1. niobium diphosphide (C2/m, No. 12), +3.6% [010] uniaxial strain, lateral dimensions fixed: PBEsol calculated band gap 0.00 eV
2. BaIBr (Pnma): r2SCAN calculated band gap 3.98 eV [observed: optical gap = 5.3 eV (78 K)]
3. Pb1 S2 Sn1 (R-3m, No. 166): HISS calculated band gap 0.32 eV [observed: Pb1 S2 Sn1 (Pnma): optical gap = 1.05 eV]
4. Pd1 Pt1 Ti1 Zn1 (I-4m2, No. 119), constrained to the ScPtPdZn lattice: r2SCAN calculated band gap 0.00 eV
5. Ga1 Sb3 Zr2 (P-4m2, No. 115), +1.2% [100]/[001] shear strain: HISS+SOC calculated band gap 0.00 eV
6. Mo1 O4 Y1 (C2/c, No. 15): OFR2 calculated band gap 0.00 eV
7. Al3 As2 Ga2 P3 (Imm2, No. 44), external pressure of 1 GPa: MGGAC calculated band gap 2.22 eV
8. CsTlO2 (R3m): DD-RSH-CAM calculated band gap 2.72 eV
9. Ge1 Sn9 (R3m, No. 160), +3% (0001) biaxial strain, out-of-plane dimension fixed: HISS calculated band gap 0.00 eV
10. Hg1 Pd1 Ti4 (P4/mmm, No. 123), constrained to the Zr<sub>4</sub>PdHg lattice: HSE06 calculated band gap 0.00 eV
11. Ti2WAl3 (R-3m): HSE06 calculated band gap 0.00 eV
12. Hg1 Mg1 S2 (R-3m, No. 166): PBEsol calculated band gap 1.57 eV